According to PBE, SiO2 (P6222) (-1% biaxial strain in the (0001) plane) has an electron effective mass of 0.52 m_e. In experiments on SiO2 (amorphous), the electron mass is 0.5 m_e (film, tunnelling effective mass, thermally grown thin oxide, Fowler-Nordheim tunnelling).
According to LDA, Zn$_{3}$InGaO$_{6}$ (R3m, No. 160) (under uniaxial strain of +2% in the [0001] direction) has an electron effective mass of 0.15 m_e. When unstrained Zn3InGaO6 (R-3m) is measured, the electron mass is 0.2 m_e (Seebeck coefficient against carrier density).
At the PBE level, double perovskite tricalcium tungstate shows an electron effective mass of 1.15 m_e.
According to LDA, CuHgSBr (Pmma, No. 51) (biaxial ε$_{∥}$ = +2%, (100) plane) has an electron effective mass of 0.31 m_e.
At the PBE level, ordered Sn$_{0.25}$Ge$_{0.25}$Si$_{0.5}$O$_{2}$ (Cmmm, No. 65) ((001) in-plane biaxial strain of +1.6%, no out-of-plane cell relaxation) shows an electron effective mass of 0.26 m_e.
At the PBE level, ScInGa$_{2}$O$_{6}$ (Cm, No. 8) shows an electron effective mass of 0.26 m_e.
At the PBEsol level, Ta3NbN4 (C2) (+2.25% shear strain between [010] and [100]) (remark: doubtful) shows an electron effective mass of 0.49 m_e.
According to PBE, ordered PbZr$_{0.5}$Ti$_{0.5}$O$_{3}$ (P4/mmm, No. 123) (remark: doubtful) has an electron effective mass of 0.28 m_e.
According to RPBE, cubic BaSnO3 (Pm-3m) (remark: doubtful: the gap is so narrow that the bands may be inverted) has an electron effective mass of 0.11 m_e. Experiment gives BaSnO3 (cubic perovskite, Pm-3m) an electron mass of 0.19 m_e (film, 1.6e+19 carriers per cm³, n-type doped).
According to PBEsol, SnTi$_{5}$N$_{8}$ (R-3m, No. 166) has an electron effective mass of 0.44 m_e.
According to PBE, ScCu$_{4}$In$_{3}$O$_{8}$ (C2/m, No. 12) (biaxial ε$_{∥}$ = +1.6%, (001) plane) has an electron effective mass of 0.51 m_e.
At the PBE+D3(BJ) level, ordered Mg$_{0.5}$Zn$_{0.5}$SnO$_{3}$ (R3, No. 146) shows an electron effective mass of 0.23 m_e.
At the LDA level, Sn$_{2}$SeH$_{2}$ (C2/m, No. 12) shows an electron effective mass of 0.27 m_e.
At the PBE+D3(BJ) level, In3SbS2Se4 (Cm) (+1.5% uniaxial strain along [100], other dimensions held) shows an electron effective mass of 0.13 m_e.
At the LDA level, GaAlAsSb (R3m) (remark: doubtful) shows an electron effective mass of 0.10 m_e.
According to r²SCAN, MgZnHgTe$_{3}$ (Imm2, No. 44) (biaxial ε$_{∥}$ = +2%, (001) plane) has an electron effective mass of 0.10 m_e.
At the PBEsol level, ordered W$_{0.5}$Mo$_{0.5}$O$_{3}$ (P2$_{1}$, No. 4) ((001) in-plane biaxial strain of +2%, no out-of-plane cell relaxation) (remark: doubtful) shows an electron effective mass of 0.41 m_e.
According to SCAN, ZrGeSi2O8 (P2/m) has an electron effective mass of 0.72 m_e.
According to PBE, lutetium orthoniobate (LuNbO$_{4}$) (Cmmm, No. 65) has an electron effective mass of 0.88 m_e.
At the r²SCAN level, a 2D form of CaH$_{2}$O$_{2}$ (fixed CdH$_{2}$O$_{2}$ cell) shows an electron effective mass of 0.77 m_e.
At the vdW-DF-C09 level, cubic sodium metatantalate (Pm-3m, No. 221) (applied [110]–[001] shear of +4.5%) shows an electron effective mass of 0.42 m_e.
At the PBE+D3(BJ) level, ordered WS$_{1.25}$Te$_{0.75}$ (Pm, No. 6) (remark: doubtful: the gap is so narrow that the bands may be inverted) shows an electron effective mass of 0.42 m_e.
At the GFN1-xTB (tight binding) level, ordered WS$_{0.75}$Se$_{1.25}$ (Pm, No. 6) (applied [010]–[001] shear of +3.6%) (remark: doubtful) shows an electron effective mass of 0.65 m_e.
At the GFN1-xTB (tight binding) level, zirconium disulphide (ZrS$_{2}$) (P2$_{1}$/c, No. 14) (under uniaxial strain of +1.5% in the [001] direction) (remark: doubtful) shows an electron effective mass of 3.54 m_e.
At the PBE level, CdPbSSe (P3m1, No. 156) shows an electron effective mass of 0.27 m_e.
At the PBE level, CdSc2S4 (I-4) (on the lattice of CdAl2S4) shows an electron effective mass of 1.31 m_e.
At the PBE level, Mg2PBr (R3m) (-2% biaxial strain in the (11-20) plane) shows an electron effective mass of 0.19 m_e.
According to PBEsol, Be$_{3}$CdS$_{3}$Se (R3m, No. 160) has an electron effective mass of 0.39 m_e.
At the PBE level, Cs$_{4}$TiGeCl$_{12}$ (R-3m, No. 166) (at 4 gigapascals) shows an electron effective mass of 1.21 m_e.
At the GLLB-SC level, InGaO$_{3}$ (R-3, No. 148) shows an electron effective mass of 0.25 m_e.
At the PBEsol+D3(BJ) level, ZnSnO$_{2}$ (P4/nmm, No. 129) shows an electron effective mass of 0.37 m_e.
At the LDA level, ordered In$_{2}$Sn$_{0.5}$Si$_{0.5}$O$_{5}$ (Amm2, No. 38) shows an electron effective mass of 0.23 m_e.